We ran r2SCAN+rVV10 on h-BN (space group P63/mmc) (at 3 GPa) and found that its cell volume per atom is 8 Å³/atom. As measured, BN (P63/mmc) at ambient pressure has a volume of 9.04 Å³/atom (diffraction). We ran SevenNet-l3i5 (machine-learned potential) on LaLuAl$_2$O$_6$ (space group I$\bar{4}$2m) (-1% biaxial strain in the (001) plane) and found that its total energy per atom referenced to zero strain is 1.894 meV per atom and its direction-averaged in-plane stress σ$_{ip}$ (positive for tension) is -2.897 GPa.